La₆GaSn in P4/mmm, No. 123
functional: r²SCAN
volume: 31.2 Å³ per atom

Ca₂MgS₃ in P3̄m1, No. 164
functional: r²SCAN
volume: 21.2 Å³ per atom

Sr₂GaSnBi in Pmmn, No. 59
functional: r²SCAN+rVV10
volume: 32.9 Å³ per atom

Cm₂Tc₂O₇ in Fd3̄m, No. 227
functional: r²SCAN
volume: 12.8 Å³ per atom

Ba₂AgGe₃ in Fddd, No. 70
functional: r²SCAN
volume: 28.1 Å³ per atom

Sr₄In₃Sn in Pmm2, No. 25
functional: r²SCAN
volume: 35.9 Å³ per atom

SrRuO3 in P63/mmc
functional: r²SCAN
volume: 12.6 Å³ per atom
lab value: SrRuO3 (Pnma): volume = 12.08 Å³/atom (diffraction)

Mg(VO)₄(PO₄)₄ in P1, No. 1
functional: r²SCAN+U
volume: 11.6 Å³ per atom

Ba₃Au₂Zn₂ in Immm, No. 71
functional: r²SCAN
volume: 31.6 Å³ per atom

LaYAu₂Bi₄ in P4mm, No. 99
functional: r²SCAN+rVV10
volume: 26.6 Å³ per atom

SrAg₂Au₄ in I4/mmm, No. 139
functional: r²SCAN
volume: 20.3 Å³ per atom

Rb(H2Se)(SeH) in Cmc21
functional: r²SCAN+rVV10
volume: 22.1 Å³ per atom

BaIrZn₃ in Pm3̄m, No. 221
functional: r²SCAN
volume: 23.1 Å³ per atom

Mg₂PdPt₅ in Pbam, No. 55
functional: r²SCAN
volume: 15.2 Å³ per atom

Pd5AlI2 in I4/mmm
functional: r²SCAN+rVV10
volume: 20.3 Å³ per atom
lab value: volume = 20.07 Å³/atom (diffraction)

Ni₉Cu₂Ga in P4/mmm, No. 123
functional: r²SCAN
volume: 10.8 Å³ per atom

Sc₃Pt₂Si₃ in Cmcm, No. 63
functional: r²SCAN
volume: 17.1 Å³ per atom

Rb₂Ce₂ScS₆ in C2/m, No. 12
functional: r²SCAN+rVV10
volume: 29.3 Å³ per atom

Ca₂IrPd₃As₄ in P4̄m2, No. 115
functional: r²SCAN
volume: 18.8 Å³ per atom

CaPdSi in Imm2, No. 44
functional: r²SCAN
volume: 19.0 Å³ per atom

Hf₃ZnIn₂ in P4/mmm, No. 123
functional: r²SCAN
volume: 20.1 Å³ per atom

Y₆MgCo₂ in Immm, No. 71
functional: r²SCAN
volume: 26.0 Å³ per atom

YRh₄Ga₃ in R3̄m, No. 166
functional: r²SCAN
volume: 15.1 Å³ per atom

NaLiPuCl₆ in P3̄1c, No. 163
functional: r²SCAN+U
volume: 26.0 Å³ per atom

KLuMnS3 in Cmcm
functional: r²SCAN
volume: 24.3 Å³ per atom

Ir₂Zn₆Ga in C2/m, No. 12
functional: r²SCAN
volume: 13.8 Å³ per atom

Li4SnP6O18 in P1
functional: r²SCAN
volume: 11.7 Å³ per atom

Ru2InSn in P4/mmm
functional: r²SCAN
volume: 16.4 Å³ per atom

Zr5Pb3Si in P63/mcm
functional: r²SCAN
volume: 22.0 Å³ per atom

YAu₂Ge in Cmcm, No. 63
functional: r²SCAN
volume: 19.8 Å³ per atom

Y₂HfAlN in P4/mmm, No. 123
functional: r²SCAN
volume: 20.0 Å³ per atom

CsNpVO6 in Imma
functional: r²SCAN
volume: 15.8 Å³ per atom